Calculated properties

Crystal  Space group  Case  Method  Remark  Calculated smallest direct gap [eV]  observed
Cr2Se3  R-3, rhombohedral  [0001] axis strained uniaxially by +2.25%  DFT-LDA  doubtful: the gap is so narrow that the bands may be crossed or inverted  0.036  -
4H-ZnSe  -  -  PBE0@PBE  -  3.169  ZnSe (F-43m): band gap 2.58 eV (298 K, direct)
Zn2SeTe  P3m1  +2% uniaxial strain along [0001]  HSE06@PBE  -  1.139  unstrained ZnSe0.5Te0.5 (alloy, F-43m): band gap 2.12 eV
VTa3O10  Amm2, orthorhombic  -  GGA-PBE  doubtful: the cell's symmetry or starting geometry may have kept it from a lower structure  1.977  -
cubic ZrSrO3  Pm-3m, cubic  -  HSE  -  5.237  -
GeSe2  -  ultrathin sheet, at the lattice parameters of HfSe2  PW91  doubtful: the gap is so narrow that the bands may be crossed or inverted  0.487  -
rock-salt NaF  Fm-3m, cubic  shear strain of +1.5% between the [001] and [110] directions  GGA-PBEsol  -  5.883  unstrained NaF (Fm-3m): band gap 11.9 eV
ordered Ge0.25Si0.75O2  P2/m, monoclinic  -  GW (G₀W₀@PBE)  -  6.104  -
ordered Al0.75In0.25P  P-43m, cubic  [001] axis strained uniaxially by +0.5%  B3LYP  -  3.025  -
BiNaO2  P4mm, tetragonal  pressurized to 2.5 GPa  GGA-PBE  -  1.268  -
CO2  P42/mnm, tetragonal  pressurized to 9 GPa  GGA-PBEsol  -  1.595  -
ordered W0.25Mo0.75Se2  Pmm2, orthorhombic  +1.5% biaxial strain parallel to (010), zero out-of-plane strain  rev-vdW-DF2  -  1.186  -
β-AlGaO3  -  shear strain of +5.4% between the [001] and [010] directions  GLLB-SC  -  5.933  AlGaO3 (alloy, R-3c): band gap 6.45 eV (film, XPS energy-loss onset)
Al4InScN6  Cm, monoclinic  biaxially strained by -1.5% in the (010) plane  GGA-PBEsol  -  2.910  -
ordered Mg0.5Cd0.5Te  P3m1, trigonal  +1.5% biaxial strain parallel to (0001), zero out-of-plane strain  WC  -  1.182  -
ordered Ge0.625Si0.375  P3m1, trigonal  biaxially strained by -1.2% in the (0001) plane  GGA-PBEsol  doubtful: the gap is so narrow that the bands may be crossed or inverted  0.470  -
SrCaO2  R-3m  +1.2% uniaxial strain along [0001]  HSE06+D4  -  5.218  -
TaNbO5  Pm  +3% biaxial strain in the (001) plane  HSE06@PBE  -  3.773  -
ordered Zr0.5Hf0.5O2  Pmmn, orthorhombic  at the lattice parameters of ZrTiO4  GGA-PBE  -  4.359  -
Ge2N2O  Cmc21, orthorhombic  -1.5% strain along [001], no Poisson relaxation  PBE0@PBE  -  5.290  -
BiMgKH6  P3m1, trigonal  -  HSE  -  3.906  -
ordered In0.25Ga0.75Se0.5S0.5  P3m1, trigonal  +3% biaxial strain parallel to (0001), zero out-of-plane strain  HSE06@PBE  -  1.119  -
hexagonal diamond Si  -  biaxially strained by +2.4% in the (0001) plane  HSE  -  1.253  unstrained Si (Fd-3m): smallest direct gap 3.4 eV (298 K, at Γ)
HfSi5N8  Pm, monoclinic  -  HSE  -  4.364  -